First-principles data

[r2SCAN meta-GGA] ZrOsSb (space group F-43m): mean atomic volume = 21.3 Å3/atom
[r²SCAN+rVV10 fit to orders, mean field] CdCl2-type cobalt dichloride: T_N^MF (total-energy mapping) = 64 K
[r²SCAN+rVV10] PbSnF8 (space group C2/c): mean atomic volume = 12.7 Å3/atom
[GGA-PBE] Li5N2H2(NH2) (space group P1): shear modulus = 28 GPa, E = 67 GPa
[r2SCAN meta-GGA] TiVNi (space group Cmcm), no spin: bulk modulus B_0 = 181 GPa
[r²SCAN+rVV10] CaCu2P2 (space group I4/mmm, tetragonal): formation energy per atom = -0.66 eV atom⁻¹
[HSE06 hybrid DFT] Cs2TlF3 (space group P-3m1, trigonal): formation energy per atom = -2.35 eV atom⁻¹
[r²SCAN+rVV10] MnRh2TeSe3 (space group R-3m, rhombohedral): mean atomic volume = 21.5 Å3/atom
[GGA-PBE] CrO2Cl2 (space group P21, monoclinic): formation energy per atom = -1.28 eV atom⁻¹
[r²SCAN+rVV10] Eu3(BO3)(PO4) (space group R3m, rhombohedral): mean atomic volume = 13.2 Å3/atom
[r²SCAN+rVV10] LiMnGeF7 (space group C2, monoclinic): site magnetic moment (max.) = 4.21 μB, magnetization = 0.00 T, energy advantage of parallel spin alignment over the best alternative arrangement = -1 meV per magnetic atom
[GGA-PBEsol] Co8Ni12Cu3B6 (space group Fm-3m, cubic): mean atomic volume = 9.5 Å3/atom
[HSE06 hybrid DFT] defect chalcopyrite CdAl2Te4 (space group I-4): net magnetic moment μ = 0.00 μ_B/atom
[r2SCAN meta-GGA] BaSrCrWO6 (space group F-43m, cubic): net magnetic moment μ = 0.20 μ_B/atom
[r²SCAN+rVV10] Cs3Fe2Cl9 (space group R3m, rhombohedral): calculated E_g^dir = 1.68 eV
[r2SCAN meta-GGA] Ca2Lu2O5 (space group C2/m, monoclinic): mean atomic volume = 13.5 Å3/atom
[r²SCAN+D4] ditellurium chloride (space group Fmmm, orthorhombic): calculated electronic band gap = 0.00 eV
[GGA-PBE] VPdIn (space group P63/mmc, hexagonal): formation energy per atom = -0.14 eV atom⁻¹
[r2SCAN meta-GGA] β1-NdMg3: mean atomic volume = 25.3 Å3/atom; vs experiment: volume 25.23 Å³/atom (diffraction)
[r2SCAN meta-GGA] HfIr2Si2 (space group P-3m1): crystal density = 12.10 g/cm3, atomization energy per atom = 6.67 eV atom⁻¹, electronic DOS g(E_F) = 0.602 per eV per atom
[r²SCAN+rVV10] CaSnSe2 (space group P4/mmm): net magnetic moment μ = 0.00 μ_B/atom
[r2SCAN meta-GGA] double perovskite barium gadolinium niobate (space group I4/m, tetragonal): energy released on reacting with solid Si = 1.30 eV per Si atom, first-step mass gain due to Si uptake = 4.8 %
[PBEsol, quasi-harmonic to first order] Li4Mg3HgAs4 (space group P-43m, cubic): PBEsol coefficient of linear thermal expansion (CLTE) at 300 K, averaged over the three axes = 17.3 ppm/°C, average linear thermal expansion coefficient from 300 to 1000 K calculated with PBEsol = 18.6 ppm/°C, average Grüneisen parameter at 300 K (PBEsol) = 1.30
[GGA-PBE] CrV2N3 (space group P-62m, hexagonal): bulk modulus B_0 = 341 GPa
[r2SCAN meta-GGA] Li3Ga3Te2O12 (space group P2, monoclinic): mean atomic volume = 11.1 Å3/atom
[r2SCAN meta-GGA] galena (PbS) (space group Fm-3m): shear modulus = 32.1 GPa, E = 81 GPa; vs experiment: shear modulus 27.9 GPa (isotropic average of measured elastic constants), Young's modulus 71.5 GPa (galena)
[GGA-PBE] Y3Ir4Ga4 (space group Immm, orthorhombic): net magnetic moment μ = 0.00 μ_B/atom
[r2SCAN meta-GGA] Fe2CoSi (space group P-43m, cubic): crystal density = 7.58 g/cm3, energy above the lowest-energy combination of other phases = -2 meV/atom, atomization energy per atom = 5.01 eV atom⁻¹, electronic DOS g(E_F) = 0.40 per eV per atom
[r2SCAN meta-GGA] Sc4TaN5 (space group R-3m): crystal density = 6.43 g/cm3, energy above the lowest-energy combination of other phases = 50 meV/atom, electronic DOS g(E_F) = 0.17 per eV per atom
[GGA-PBE] LaNiTe (space group P63/mmc, hexagonal): formation energy per atom = -0.97 eV atom⁻¹
[r²SCAN+rVV10] cesium trifluoride (space group R-3m, rhombohedral): bulk modulus B_0 = 26 GPa
[r2SCAN meta-GGA] CePd6Bi (space group P4/mmm, tetragonal): mean atomic volume = 17.4 Å3/atom